Calculated properties

beta-Sb$_{2}$O$_{3}$ by optB88-vdW => calculated minimum direct band gap 1.878 eV [lab value: optical gap = 3.3 eV (orthorhombic)]
rhombohedral Zn$_{2}$GeO$_{4}$ in R-3, rhombohedral, uniaxial ε_[0001] = -3%, ε$_{⊥}$ = 0 by HSE06 hybrid DFT => calculated minimum direct band gap 4.143 eV, strain energy per atom 8.850 meV atom⁻¹, σ$_{uniaxial}$ (tensile > 0) -7.151 GPa [lab value: unstrained Zn2GeO4 (R-3): band gap = 4.9 eV (300 K)]
Ba2BiTaO6 in C2/m, +3% biaxial strain in the (010) plane, other dimensions held by HLE16 => calculated minimum direct band gap 3.083 eV [lab value: Ba2BiTaO6 (R-3): band gap = 3.2 eV (film, 40 nm, optical absorption)]
monoclinic PbLaAlS$_{4}$ in P2$_{1}$/m, monoclinic by HSE06 hybrid DFT => calculated minimum direct band gap 3.186 eV
In4Al3Sb7 in R3m, R3m order with 43% unlike pairs by HSE06 hybrid DFT => calculated minimum direct band gap 1.007 eV, energy measured from that of the R3m ordering with an unlike-pair fraction of 29% -0.706 meV atom⁻¹
rhombohedral Sn$_{2}$GeS$_{6}$ in R-3, rhombohedral by rev-vdW-DF2 => calculated minimum direct band gap 1.143 eV
Kr in P63/mmc by evGW0@PBEsol => calculated minimum direct band gap 11.88 eV [lab value: Kr (solid, Fm-3m): band gap = 11.61 eV]
SnSb2Te4 in R-3m, -0.75% uniaxial strain along [1-100] by HSE06 hybrid DFT => calculated minimum direct band gap 0.504 eV
CsGaSe3 in Cc, +4.5% shear strain between [100] and [010] by GLLB-SC => calculated minimum direct band gap 3.463 eV [lab value: unstrained CsGaSe3 (monoclinic, one-dimensional chains with diselenide units, P21/c): band gap = 2.17 eV (powder, UV/vis diffuse reflectance)]
rhombohedral Ga$_{2}$Al$_{5}$P$_{7}$ in R3m, rhombohedral by HSE06 hybrid DFT => calculated minimum direct band gap 2.917 eV
tetragonal CsRbCa$_{2}$Bi$_{2}$ in P4mm, tetragonal by DFT (PBEsol) => calculated minimum direct band gap 1.161 eV
triclinic C$_{18}$H$_{4}$F$_{4}$N$_{4}$S$_{4}$ in P-1, triclinic, at 1 GPa by r²SCAN+D3(BJ) => calculated minimum direct band gap 1.509 eV
Bi3SbS3Te3 in Pm by rev-vdW-DF2 => calculated minimum direct band gap 0.375 eV
hexagonal Sc$_{3}$CuSiS$_{7}$ in P6$_{3}$, hexagonal, sheared by +3.38% between the [1-100] and [11-20] axes by HSE06 hybrid DFT => calculated minimum direct band gap 2.581 eV
monoclinic RbKOsO$_{2}$F$_{4}$ in Cm, monoclinic, at 4 GPa by HSEsol => calculated minimum direct band gap 3.123 eV
triclinic ZnBiAlSeTe$_{3}$ in P1, triclinic by DFT (PBEsol) => calculated minimum direct band gap 0.919 eV
tetragonal Na$_{2}$InScSe$_{4}$ in I-4, tetragonal by r2SCAN meta-GGA => calculated minimum direct band gap 2.768 eV
rhombohedral Sn$_{5}$S$_{3}$SeTe in R3m, rhombohedral by HSE06 hybrid DFT => calculated minimum direct band gap 0.354 eV
tetragonal CsRbMg$_{2}$Bi$_{2}$ in P4mm, tetragonal by QSGW => calculated minimum direct band gap 1.374 eV
monoclinic BaAg$_{2}$GeSSe$_{3}$ in Cm, monoclinic by HSE06 hybrid DFT => calculated minimum direct band gap 1.704 eV
TiGeO4 in I-4 by SCAN0 => calculated minimum direct band gap 7.462 eV
84R-SiC by r²SCAN50 => calculated minimum direct band gap 6.777 eV [lab value: SiC (cubic, F-43m): smallest direct gap = 6.0 eV (300 K)]
Bi4Ge3O12 in I4/mmm by r²SCAN+D3(BJ) => calculated minimum direct band gap 2.603 eV [lab value: Bi4Ge3O12 (eulytite, I-43d): band gap = 4.1 eV (298 K, approximate value)]
monoclinic SrCa$_{3}$Ge$_{4}$O$_{12}$ in Pm, monoclinic by B1WC => calculated minimum direct band gap 3.389 eV